Calculated properties

[DFT (r2SCAN)] CsCl-type VRu, treated as non-magnetic: theoretical density = 9.48 g cm⁻³, cohesive energy per atom = 5.76 eV atom⁻¹, total DOS at the Fermi energy = 1.482 per eV per atom
[the study of a defect (r2SCAN, against HSE06's band edges)] ordered Ga0.5Al0.5N (No. 122), interstitial sodium atom: formation energy of the defect with the Fermi level at mid-gap, under growth conditions that favour it = 4.80 eV, E_f(Na_i) at E_F = E_VBM + E_g/2 with μ_Na at its elemental value = 4.66 eV
[DFT (r2SCAN)] AgCuCdSiSe4(001) surface (No. 82) (remark: may be polar): surface energy = 1.0 J m-2
[r2SCAN+rVV10] AgGa15O16F16 (No. 3): theoretical density = 5.54 g cm⁻³, energy above the lowest-energy combination of other phases = 44 meV atom⁻¹, cohesive energy per atom = 4.58 eV atom⁻¹
[DFT (r2SCAN)] Co2Cr3O12 (P213): net magnetization = 0.0 μ_B/atom
[r2SCAN+rVV10] BaSiTeO6 (P312): theoretical direct gap E_g^dir = 4.43 eV
[r2SCAN+rVV10] KWO3 (Pn-3): shear modulus of elasticity = 62 GPa, Young's modulus E = 157 GPa
[DFT (r2SCAN)] Sc6B8NF (No. 156): theoretical bandgap energy = 0.0 eV
[DFT (r2SCAN)] Y2HfN3 (No. 194): shear modulus of elasticity = 131 GPa, Young's modulus E = 323 GPa
[r2SCAN+D4] La5Ge2As2 (No. 164): formation enthalpy = -1.2 eV atom⁻¹
[hybrid DFT (HSE06)] hexagonal lanthanum sesquioxide: theoretical direct gap E_g^dir = 5.40 eV, bandgap calculated with spin–orbit coupling (SOC) = 5.26 eV, theoretical density = 6.62 g cm⁻³, energy above the lowest-energy combination of other phases = 19 meV atom⁻¹; vs measured: band gap 5.4 eV (single crystal, optical absorption edge), density 6500 kg/m³, or 6.5 g/cm³; La2O3 (C-form, Ia-3): optical gap 5.6 eV (film, onset of strong absorption, UV absorption edge)
[HSE06, as a correction to r2SCAN+rVV10] PbMgGa2O4(OH)4(100) surface (No. 2): ionization potential from the HSE06 hybrid functional = 8.30 eV, hybrid-functional (HSE06) electron affinity at the most stable facet = 4.74 eV
[DFT (r2SCAN)] K2BiNbO6 (No. 225), neutral oxygen-site vacancy: ΔM_tot per vacancy = 0.00 μB
[hybrid DFT (HSE06)] BiRuO5 (No. 1): theoretical bandgap energy = 1.1 eV
[DFT (r2SCAN)] Sc7GaN7 (No. 129): net magnetization = 0.0 μ_B/atom
[DFT (r2SCAN)] Pa2Ni9P (Pmmm): formation enthalpy = -0.5 eV atom⁻¹
[DFT (r2SCAN)] RePt8(110) surface (No. 139): surface energy = 1.8 J m-2
[r2SCANh] wurtzite gallium monoarsenide (No. 186): theoretical bandgap energy = 1.5 eV; vs measured: GaAs (zincblende, F-43m): band gap 1.42 eV (300 K, spectroscopic ellipsometry)
[DFT (r2SCAN)] WP2O7 (No. 122): theoretical density = 4.67 g cm⁻³, energy above the lowest-energy combination of other phases = 81 meV atom⁻¹, cohesive energy per atom = 5.59 eV atom⁻¹, total DOS at the Fermi energy = 0.05 per eV per atom
[DFT (r2SCAN)] Ca6Sn2O(331) surface (No. 225) (remark: may be polar): surface energy = 0.9 J m-2
[DFT (r2SCAN)] YPa3N4 (No. 129): shear modulus of elasticity = 105 GPa, Young's modulus E = 271 GPa
[DFT (r2SCAN)] Ti3Ga2N2 (P63/mmc): shear modulus of elasticity = 85 GPa, Young's modulus E = 217 GPa
[DFT (r2SCAN)] KSr2HfTi2ON5 (P4/nmm): average surface energy of the equilibrium crystal shape = 0.58 J m-2, fractional area of the dominant set of symmetry-equivalent faces on the Wulff polyhedron = 69 %, flatness of the Wulff construction = 4.11, elongation of the Wulff shape = 1, Wulff shape sphericity Ψ = 0.65, energy of formation for a particle 5 nanometres in size = -1.699 eV atom⁻¹
[r2SCAN+rVV10] Mg2HfTe4(110) surface (No. 91): ionization potential (IP) = 5.6 eV
[RPA on RPBE's orbitals, for r2SCAN's lowest face] Ti3In2C2 (P-3m1): surface energy in the random phase approximation = 0.81 J m-2
[DFT (r2SCAN)] V6CN (No. 34): formation enthalpy = -0.5 eV atom⁻¹
[DFT (r2SCAN)] Ti4Al3Si5(211) surface (No. 38): surface energy = 1.7 J m-2
[hybrid DFT (HSE06)] Zn9C8H12Cl18 (No. 5): theoretical direct gap E_g^dir = 3.39 eV
[DFT (r2SCAN)] ZnSc2GeS6 (No. 14): volume = 23 Å³ per atom
[DFT (r2SCAN)] Sc4Ti3WN8 (No. 166): formation enthalpy = -1.9 eV atom⁻¹
[r2SCAN+rVV10] Rb2CuVTe4 (No. 70): theoretical density = 4.77 g cm⁻³, energy above the lowest-energy combination of other phases = 7 meV atom⁻¹, cohesive energy per atom = 3.30 eV atom⁻¹
[r2SCAN+rVV10] Cs2K2Mg3F10 (Cmce): theoretical density = 3.71 g cm⁻³, energy above the lowest-energy combination of other phases = 48 meV atom⁻¹, cohesive energy per atom = 4.53 eV atom⁻¹